Simulation summary

According to r²SCAN, CoIr in Pmma, orthorhombic has a shear modulus of elasticity of 124 GPa and an elastic modulus of 324 GPa.
At the r²SCAN level, NiFeV4O12 in P2/m, monoclinic shows a shear modulus of elasticity of 39 GPa and an elastic modulus of 95 GPa.
According to r2SCAN+rVV10, Bi8OsSb3S16Br4 in C2/m, monoclinic has a shear modulus of elasticity of 26 GPa and an elastic modulus of 66 GPa.
At the GGA-PBEsol level, YZr4N6 in Cmcm, orthorhombic shows a shear modulus of elasticity of 127 GPa and an elastic modulus of 319 GPa.
At the r2SCAN+U level, LiCoPO4 in Cc, monoclinic shows a shear modulus of elasticity of 28 GPa and an elastic modulus of 74 GPa. Experimentally, LiCoPO4 (Pnma) has a Young's modulus of 106 GPa (polycrystal, 98% dense, nanoindentation).
At the r²SCAN level, CdMnAl4Se8 in P-4, tetragonal shows a shear modulus of elasticity of 21 GPa and an elastic modulus of 54 GPa.
According to r²SCAN, GdIr2Ga2 in P4/nmm, tetragonal has a shear modulus of elasticity of 36 GPa and an elastic modulus of 99 GPa.
According to r2SCAN+rVV10, Ag2HgSiTe4 in I-4, tetragonal has a shear modulus of elasticity of 14 GPa and an elastic modulus of 38 GPa.